First-principles data

CsGeO6Cl (space group P312) was studied in r²SCAN (remark: doubtful), where its hole mass (harmonic mean over directions) equals 5.649 m_e. Fe5CoAl2 (space group Pbam) (on the lattice of Fe5CoGa2) was studied in r²SCAN (remark: doubtful: two programs disagree under PBEsol), where its density of states within about 0.4 eV of the Fermi level equals 0.523 states/eV per atom. Within r²SCAN, hexagonal Ni3AuSn2 (space group P63/mmc, #194) (biaxially strained by +1.5% in the (0001) plane) is found to have a lattice constant a of 5.177 Å, a lattice constant c of 8.702 Å, a density of 10.04 g/cm³, a mean distance to the nearest neighbour of 2.606 Å, a shortest distance from Ni to its first shell of neighbours of 2.589 Å and a longest distance from Ni to its first shell of neighbours of 2.639 Å. Within r²SCAN, TlTaF8 (space group Amm2) is found to have a median energy of the optical transitions of 10.15 eV. In the lab, ZnO (Fm-3m) shows a bulk modulus of 202.5 GPa (powder, 300 K, high-pressure X-ray diffraction). rocksalt zinc oxide was studied in LDA+U, where its bulk modulus equals 216 GPa. Within MACE-MPA-0 (machine-learned potential), rhombohedral Co2IrAl4 (space group R-3m, #166) is found to have a volume of 13.5 Å³/atom. orthorhombic Ti2Fe2Ir4CoNi3Ga4 (space group Fmm2, #42) was studied in GGA-PBEsol, where its net magnetic moment equals 0.36 μB/atom. trigonal NaIn2LaP2 (space group P-3m1, #164) was studied in r²SCAN, where its volume equals 23.1 Å³/atom. Within HSE, cubic YMgAl4 (space group F-43m, #216) (lattice fixed to that of CaMgAl4) is found to have a calculated band gap of 0.00 eV. Within rev-vdW-DF2, orthorhombic Ta3MoSe6Te2 (space group Pmm2, #25) is found to have a formation energy of -0.62 eV/atom. trigonal TiV3In2B2 (space group P3m1, #156) was studied in r²SCAN, where its calculated band gap equals 0.00 eV. Within HSE06+D3(BJ), monoclinic ZrW2MoSe3S5 (space group Pm, #6) (uniaxially strained by -0.5% along [100]) (remark: doubtful: the average over energy may be far from the value at the Fermi level itself, and can even change the other way) is found to have a density of states within about 0.4 eV of the Fermi level of 0.156 states/eV per atom. trigonal PtCo2Pd (space group P3m1, #156) was studied in DFT-LDA, where its density of states within about 0.2 eV of the Fermi level equals 0.878 states/eV per atom, its mean Fermi velocity equals 3.822 10⁵ m/s, its spin polarisation near the Fermi level equals -47.29 %, its largest spin moment on one atom equals 1.780 μB and its orbital moment of the most magnetic element equals 0.102 μB. rhombohedral Sr2CoGe (space group R3m, #160) was studied in HSE, where its calculated band gap equals 0.00 eV. Within GGA-PBEsol, orthorhombic V2Al (space group Cmcm, #63) is found to have a bulk modulus of 166 GPa. rhombohedral In4Al3Sb7 (space group R3m, #160) (R3m ordering, 29% unlike pairs) was studied in HSE, where its volume equals 32.5 Å³/atom. trigonal ZrNbGaC (space group P3m1, #156) was studied in MACE-MPA-0 (machine-learned potential), where its volume equals 15.8 Å³/atom. As measured, NbO2 (I41/a) has a band gap of 0.88 eV. Within rev-vdW-DF2, NbO2 (space group P63/mmc) is found to have a calculated band gap of 0.00 eV. Within r²SCAN, monoclinic Sr2CaIn2As4 (space group C2/m, #12) is found to have a volume of 27.4 Å³/atom. Within vdW-DF-C09, trigonal Si6C5Sn (space group P3m1, #156) (remark: doubtful: it includes the strain energy of another functional's geometry) is found to have a formation energy of 0.44 eV/atom. Within vdW-DF-C09, Y2GeCl2 (space group R-3m) is found to have a volume of 25.3 Å³/atom. Sr2Y2O5 (space group P4/mmm) was studied in CHGNet 0.3.0 (machine-learned potential) (remark: without LO-TO splitting), where its highest zone-center phonon frequency equals 665 cm-1. Within PET-OMat-S (machine-learned potential), Hf3Zr3Ge2Si (space group P-62m) is found to have a volume of 19.8 Å³/atom. Within r²SCAN, Y8Se3 (space group R-3m) is found to have a density of states within about 0.4 eV of the Fermi level of 1.037 states/eV per atom.